Mg2Cd2HgTe5 [R3m], -3.6% biaxial strain in the (0001) plane; HSE06; V/N 33.2 A^3/atom
SnSi₂Ge₃ [No. 44]; r2SCAN+rVV10; V/N 23.4 A^3/atom
CoSi₂ [No. 140]; LDA; V/N 11.6 A^3/atom; vs experiment: CoSi2 (Fm-3m): volume = 12.87 Å³/atom (diffraction)
Zn5S2Se2Te [R3m]; SG4; V/N 22.1 A^3/atom